Q: What does DFT (r2SCAN) give for Mo10B4AsP in I422, tetragonal (+2% uniaxial strain along [100], other dimensions held)?
A: The density of states within about 0.4 eV of the Fermi level is 0.657 states/eV per atom, the energy relative to the unstrained cell is 7.173 meV/atom and the uniaxial stress, positive in tension is 8.689 GPa.

Q: What does GLLB-SC give for Be2Mg5ZnS8 in C2, monoclinic?
A: The calculated band gap is 5.94 eV.

Task: estimate the hybrid DFT (HSE06) result for CrFe3S6 in R-3, rhombohedral.
Answer: largest spin moment on one atom 2.789 μB

Q: What does MACE-MPA-0 (machine-learned potential) give for 2H-copper gallium oxide (-1% uniaxial strain along [0001])?
A: The volume is 11.4 Å³/atom.
In the lab, unstrained CuGaO2 (R-3m) shows a volume of 11.32 Å³/atom (diffraction).

Q: What does DFT (r2SCAN) give for BaCa3Se4 in Cmmm?
A: The transverse speed of sound in a polycrystal is 2.729 km/s and the elastic Debye temperature is 293.5 K.

Task: estimate the hybrid DFT (HSE06) result for Ti8Fe6IrPt in I4/mmm, tetragonal.
Answer: volume 13.2 Å³/atom

Task: estimate the PET-OMat-S (machine-learned potential) result for MgCdCl2 in C2/m, monoclinic (remark: doubtful: it includes the strain energy of another functional's geometry).
Answer: formation energy -1.40 eV/atom

Task: estimate the SOGGA result for Zr3Ir in Pm-3n (remark: without LO-TO splitting).
Answer: highest zone-center phonon 258 cm-1

Q: What does DFT (r2SCAN) give for La6IrO12 in R-3, rhombohedral (+3% biaxial strain in the (0001) plane, other dimensions held)?
A: The largest spin moment on one atom is 1.668 μB, the median energy of the optical transitions is 6.718 eV, the energy relative to the unstrained cell is 23.80 meV/atom and the mean in-plane stress, positive in tension is 7.637 GPa.

Task: estimate the EAM (force field) result for PtNi3Cu2 in P-3m1, trigonal (remark: without LO-TO splitting).
Answer: highest zone-center phonon 297 cm-1

Task: estimate the MACE-MPA-0 (machine-learned potential) result for Si2CGe in Cmm2 (+1% uniaxial strain along [001]).
Answer: volume 15.3 Å³/atom

Task: estimate the DFT (LDA) result for MgRu2P in Cmcm, orthorhombic (remark: doubtful: it includes the strain energy of another functional's geometry).
Answer: formation energy -0.46 eV/atom

Q: What does DFT-PBEsol give for strontium zirconium selenide in Pnma, orthorhombic (+1% uniaxial strain along [001]) (remark: doubtful: the gap is so narrow that the bands may be inverted)?
A: The electron effective mass is 0.43 m_e.

Task: estimate the DFT-PBEsol result for TiNiGeSi in Pmn21.
Answer: formation energy -0.48 eV/atom

Q: What does DFT-PBEsol give for Pb6SiSe8 in F-43m, cubic (remark: doubtful)?
A: The hole mass (harmonic mean over directions) is 0.706 m_e.

Q: What does DFT (LDA) give for ReWSe4 in P-3m1, trigonal?
A: The density of states within about 0.4 eV of the Fermi level is 0.533 states/eV per atom.

Q: What does HSE06+D3 give for SnBiSe3 in R-3, rhombohedral (-0.8% biaxial strain in the (0001) plane)?
A: The lattice constant a is 6.968 Å, the lattice constant c is 21.15 Å, the density is 6.327 g/cm³, the mean distance to the nearest neighbour is 2.624 Å, the shortest distance from Bi to its first shell of neighbours is 2.947 Å and the longest distance from Bi to its first shell of neighbours is 2.995 Å.

Q: What does sX-LDA give for InSbTe2 in C2/m, monoclinic?
A: The calculated band gap is 0.48 eV.

Q: What does HSE06+D3(BJ) give for C18H10Cl2O2S2 in P-1, triclinic (-3.6% uniaxial strain along [100], other dimensions held) (remark: doubtful)?
A: The electron effective mass is 5.86 m_e.

Q: What does DFT (r2SCAN) give for YScTi2V2Ir4 in C222, orthorhombic?
A: The density of states within about 0.2 eV of the Fermi level is 0.703 states/eV per atom.

Q: What does CAM-B3LYP give for Ag2MnSeO6 in R3, rhombohedral (spins up-up-down)?
A: The magnetic moment is 0.10 μB/atom.

Q: What does hybrid DFT (HSE06) give for Sr2PtCoSi2 in P-4m2, tetragonal?
A: The density of states within about 0.2 eV of the Fermi level is 0.253 states/eV per atom.

Task: estimate the DFT-PBEsol result for antiperovskite Sc3InN in Pm-3m (+2.4% biaxial strain in the (111) plane).
Answer: volume 17.9 Å³/atom
As measured, unstrained Sc3InN (Pm-3m) has a volume of 17.60 Å³/atom (diffraction).

Task: estimate the hybrid DFT (HSE06) result for LuTaSe4 in P2/c (+5.4% shear strain between [001] and [010]).
Answer: calculated smallest direct gap 1.314 eV and hole mass (harmonic mean over directions) 0.355 m_e